DFT results

ZnV2O6 (C2) (ε_biax = -0.75% in the (100) plane) was studied in PBEsol (remark: doubtful), where its mean in-plane stress, positive in tension equals -0.935 GPa.
Cs2KZrOF5 (I4mm) was studied in HSE06, where its calculated band gap equals 6.62 eV.
Within rVV10, Sn2PtS3Se3 (Cm) (ε_biax = +2% in the (001) plane) is found to have a lowest optical phonon at the zone centre (negative if imaginary) of 53.92 cm⁻¹.
Ti4CuAl3 (P4/mmm) was studied in r²SCAN+rVV10, where its density of states within about 0.2 eV of the Fermi level equals 0.741 states/eV per atom.
CaNb2O6 (C2/m) was studied in BEEF-vdW, where its volume equals 14.3 Å³ per atom. Measurements on CaNb2O6 (Pbcn) find a volume of 12.41 Å³/atom (diffraction).
Within vdW-DF3-opt2, δ-WN is found to have a density of states within about 0.4 eV of the Fermi level of 0.532 states/eV per atom.
ScAlN2 (P4/mmm) (under 8 GPa pressure) was studied in PBEsol, where its volume equals 9.6 Å³ per atom.
BaSrBi10 (C2/m) was studied in PET-OMat-S (machine-learned potential) (remark: doubtful: it relaxed to a cell whose proportions differ from the given one's by over 8%), where its lowest optical phonon at the zone centre (negative if imaginary) equals 16.22 cm⁻¹.